r2SCAN+rVV10 predicts that the PbSn<sub>4</sub>SeTe<sub>4</sub> (100) surface (I4mm) (t<sub>film</sub> = 9.0 Å) has an ionization energy of 4.77 eV.
HSE06@PBE gives Ga<sub>4</sub>AlP<sub>5</sub> (Imm2) a theoretical band-gap energy of 2.30 eV.
DFT-PBEsol predicts that In<sub>3</sub>Ga<sub>2</sub>AlN<sub>6</sub> (P3m1) has a theoretical largest energy gap near the Fermi level of 0.264 eV and a theoretical energy separation between the highest filled and lowest empty states of 0.264 eV.
DFT-PBE gives the B2 TiZn (110) surface (t<sub>film</sub> = 4.4 Å) a surface energy σ of 1.68 J/m².
DFT-PBEsol gives S substituting for N (next to 2 Al and 2 Ga) in GaAl2N3 (Cmc21) (1 in 18) an energy of substitution of 3.64 eV.
MACE-MPA-0 (machine-learned potential) gives elemental tin (I4/mmm) a volume of 37.6 A^3/atom. When Sn (I41/amd) is measured, the volume is 27.05 Å³/atom (diffraction).
DFT (LDA) gives magnesium metasilicate (Imm2) a formation energy per atom of -2.89 eV/atom. Measurements on MgSiO3 (enstatite (orthorhombic), Pbca) find a formation enthalpy of -1546.8 kJ/mol (298.15 K).
DFT-PBEsol gives the (11-20) surface of AlB2 (P6/mmm) (12.0 Å film) a surface energy σ of 2.31 J/m².
DFT-PBEsol predicts that Nb4VS8 (P63/mmc) has a maximum local spin moment of 1.397 μ_B.
DFT-PBE gives the SnSi<sub>3</sub> (010) surface (Fmm2) (H-capped slab of thickness 14.4 Å) an electron affinity of 3.82 eV.
HSE06@PBE gives an ultrathin sheet of HfZrSe<sub>4</sub> (C2/m) (2-layer slab) an electron affinity of 4.78 eV.
DFT-PBE predicts that a neutral missing oxygen atom (site 6 of 6) in Hf<sub>3</sub>ZrO<sub>8</sub> (Pmm2) (24 atoms per supercell) has a max. displacement of host atoms of 0.112 Å.
r2SCAN+D3(BJ) predicts that an ultrathin sheet of zinc(II) iodide (P4<sub>2</sub>/nmc) (3-layer slab) has an ionization energy of 6.26 eV.
DFT-r2SCAN predicts that a platinum-for-rhodium substitution (12-fold site) in Rh<sub>3</sub>Si<sub>2</sub> (P-3m1) (1 out of 18) has an electronic DOS in a window of about ±0.4 eV centered on the Fermi energy of 0.212 states/eV per atom.
PET-MAD-S 1.6 (machine-learned potential) gives Na<sub>2</sub>BrF (P4/mmm) a volume of 20.5 A^3/atom.
PET-OMAD-S (machine-learned potential) gives an arsenic-for-nitrogen substitution in zinc-blende gallium mononitride (F-43m) (1 out of 27) an energy of substitution of 3.37 eV.